Task: estimate the MACE-MPA-0 (machine-learned potential) result for rhombohedral hafnium zirconium oxide Hf5ZrO3 (R3, no. 146).
Answer: shear modulus (VRH average) 66.46 GPa, Young's modulus (Voigt–Reuss–Hill average) 175.2 GPa, single-crystal elastic constant C11 271.5 GPa, single-crystal elastic constant C12 137.6 GPa, single-crystal elastic constant C13 106.1 GPa and single-crystal elastic constant C33 218.5 GPa

Task: estimate the PET-OMAD-S (machine-learned potential) result for cubic intermetallic WCd6 (Fm-3m, no. 225).
Answer: shear modulus (VRH average) 36.79 GPa, Young's modulus (Voigt–Reuss–Hill average) 96.55 GPa, single-crystal elastic constant C11 117.2 GPa, single-crystal elastic constant C12 70.00 GPa, single-crystal elastic constant C44 49.55 GPa and Poisson's ratio (Voigt–Reuss–Hill average) 0.312

Q: What does HSE12 give for tetragonal intermetallic CaAgPb2 (P4/nmm, no. 129)?
A: The shear modulus (VRH average) is 10.67 GPa, the Young's modulus (Voigt–Reuss–Hill average) is 29.54 GPa, the single-crystal elastic constant C11 is 54.44 GPa, the single-crystal elastic constant C12 is 38.19 GPa, the single-crystal elastic constant C13 is 35.47 GPa and the single-crystal elastic constant C33 is 55.37 GPa.

As measured, CO2 (Pa-3) has a Poisson's ratio of 0.26 (80 K). As measured, CO2 (solid, Pa-3) has a Young's modulus of 13.12 GPa (80 K).
Task: estimate the rVV10 result for tetragonal CO2 (P42/mnm, no. 136).
Answer: shear modulus (VRH average) 4.60 GPa, Young's modulus (Voigt–Reuss–Hill average) 11.96 GPa, structural energy difference relative to the Pnma form -4.26 meV/atom and Poisson's ratio (Voigt–Reuss–Hill average) 0.300

Task: estimate the PBEsol result for orthorhombic rubidium copper magnesium sulfide RbCuMgS2 (Cmme, no. 67).
Answer: shear modulus (VRH average) 9.88 GPa, Young's modulus (Voigt–Reuss–Hill average) 26.28 GPa, Poisson's ratio (Voigt–Reuss–Hill average) 0.330, longitudinal acoustic velocity (polycrystalline average) 3.410 km s⁻¹ and transverse sound velocity v_t of the polycrystalline aggregate 1.718 km s⁻¹

Task: estimate the Stillinger-Weber (force field) result for rhombohedral cadmium zinc sulfide Cd2Zn5S7 (R3m, no. 160).
Answer: shear modulus (VRH average) 32.82 GPa, Young's modulus (Voigt–Reuss–Hill average) 86.81 GPa, single-crystal elastic constant C11 132.3 GPa, single-crystal elastic constant C12 57.29 GPa, single-crystal elastic constant C13 56.14 GPa and single-crystal elastic constant C33 130.5 GPa

Q: What does SevenNet-l3i5 (machine-learned potential) give for orthorhombic intermetallic MgCoCuZn (Pmmm, no. 47)?
A: The shear modulus (VRH average) is 38.63 GPa, the Young's modulus (Voigt–Reuss–Hill average) is 103.8 GPa, the Poisson's ratio (Voigt–Reuss–Hill average) is 0.343, the longitudinal acoustic velocity (polycrystalline average) is 4.959 km s⁻¹, the transverse sound velocity v_t of the polycrystalline aggregate is 2.422 km s⁻¹ and the Debye temperature from elastic constants is 341.2 K.

Q: What does SevenNet-0 (machine-learned potential) give for tetragonal intermetallic FeNiPt6 (I4/mmm, no. 139)?
A: The shear modulus (VRH average) is 59.63 GPa, the Young's modulus (Voigt–Reuss–Hill average) is 158.7 GPa, the single-crystal elastic constant C11 is 215.1 GPa, the single-crystal elastic constant C12 is 138.9 GPa, the single-crystal elastic constant C13 is 133.4 GPa and the single-crystal elastic constant C33 is 174.9 GPa.

Task: estimate the SevenNet-l3i5 (machine-learned potential) result for tetragonal intermetallic MnCo3Al2 (P4/mmm, no. 123).
Answer: shear modulus (VRH average) 70.22 GPa, Young's modulus (Voigt–Reuss–Hill average) 190.4 GPa, single-crystal elastic constant C11 273.4 GPa, single-crystal elastic constant C12 224.4 GPa, single-crystal elastic constant C13 174.0 GPa and single-crystal elastic constant C33 294.1 GPa

Task: estimate the PBEsol result for tetragonal magnesium mercury lead arsenide MgHgPb2As4 (I-4, no. 82).
Answer: shear modulus (VRH average) 17.43 GPa, Young's modulus (Voigt–Reuss–Hill average) 46.59 GPa, single-crystal elastic constant C11 61.08 GPa, single-crystal elastic constant C12 41.24 GPa, single-crystal elastic constant C13 39.93 GPa and single-crystal elastic constant C33 63.28 GPa

Task: estimate the r2SCAN result for monoclinic ordered RuAl1.5Ga0.5 (C2, no. 5).
Answer: shear modulus (VRH average) 112.2 GPa, Young's modulus (Voigt–Reuss–Hill average) 280.1 GPa, Poisson's ratio (Voigt–Reuss–Hill average) 0.248, longitudinal acoustic velocity (polycrystalline average) 6.869 km s⁻¹ and transverse sound velocity v_t of the polycrystalline aggregate 3.977 km s⁻¹

Q: What does SevenNet-l3i5 (machine-learned potential) give for perovskite-type Mn4C?
A: The shear modulus (VRH average) is 69.77 GPa, the Young's modulus (Voigt–Reuss–Hill average) is 165.5 GPa, the single-crystal elastic constant C11 is 313.1 GPa, the single-crystal elastic constant C12 is -24.67 GPa, the single-crystal elastic constant C44 is 34.86 GPa and the Poisson's ratio (Voigt–Reuss–Hill average) is 0.186.